Computed values

Q: What does DFT-r2SCAN give for Al3BGaP5 (#160) (-0.5% biaxial strain in the (10-10) plane)?
A: The lattice constant c is 46.06 Å, the density is 2.821 g/cm³, the mean distance to the nearest neighbour is 2.240 Å, the shortest distance from B to its first shell of neighbours is 1.966 Å, the longest distance from B to its first shell of neighbours is 1.966 Å and the strain normal to the (10-10) plane is 0.333 %.

Q: What does HSE06+D3 give for β-InSe (+2.25% shear strain between [11-20] and [1-100])?
A: The calculated smallest direct gap is 1.266 eV, the energy relative to the unstrained cell is 1.113 meV/atom and the shear stress is 0.527 GPa.
When unstrained InSe (P63/mmc) is measured, the band gap is 1.34 eV (12 K, photoluminescence).

Task: estimate the DFT-PBEsol result for GeP3Zr2 (#115).
Answer: density of states within about 0.2 eV of the Fermi level 0.295 states/eV per atom

Q: What does rev-vdW-DF2 give for NiO (I4/m)?
A: The density of states within about 0.2 eV of the Fermi level is 0.815 states/eV per atom.

Task: estimate the DFT-PBEsol result for MnNi3 (#139).
Answer: formation energy -0.07 eV/atom

Task: estimate the DFT-PBEsol result for NaAg3HfTe4 (P-43m).
Answer: lattice constant a 6.541 Å, density 6.143 g/cm³ and mean distance to the nearest neighbour 2.766 Å

Task: estimate the DFT-PBEsol result for AuCsMnTe2 (#67) (spins up-up-down).
Answer: largest spin moment on one atom 4.100 μB and energy relative to the parallel start -180.0 meV per Mn atom

Task: estimate the DFT-PBEsol result for Ni5CuGa4 (P4/mmm) (-2.4% biaxial strain in the (001) plane).
Answer: volume 11.6 Å³/atom

Task: estimate the DFT-r2SCAN result for CdHg3Mg4S2Se6 (#8) (-1% uniaxial strain along [010]).
Answer: mean electron effective mass 0.11 m_e

Q: What does PBE+U give for Co3CsF9Rb2 (#5)?
A: The largest spin moment on one atom is 2.800 μB.

Task: estimate the MACE-MPA-0 (machine-learned potential) result for Ta2Cu (Fmmm).
Answer: lowest optical phonon at the zone centre (negative if imaginary) 64.57 cm⁻¹

Task: estimate the DFT-r2SCAN result for AgCoCuW (#216) (remark: doubtful).
Answer: net magnetic moment 0.36 μB/atom

Q: What does EAM (force field) give for Ni4Pd3Pt (#139)?
A: The lowest optical phonon at the zone centre (negative if imaginary) is 95.06 cm⁻¹.

Q: What does DFT-HSE06 give for CaMnNa2O8P2 (#164)?
A: The formation energy is -2.55 eV/atom.

Task: estimate the PET-MAD-S 1.6 (machine-learned potential) result for N5Sb3 (#15) (remark: without LO-TO splitting).
Answer: highest zone-center phonon frequency 1113 cm-1

Task: estimate the SevenNet-0 (machine-learned potential) result for PdSr5 (#123).
Answer: shear modulus (Hill average) 6.68 GPa, Young's modulus (Hill average) 17.62 GPa, elastic constant C11 36.91 GPa, elastic constant C12 4.76 GPa, elastic constant C13 9.24 GPa and elastic constant C33 26.32 GPa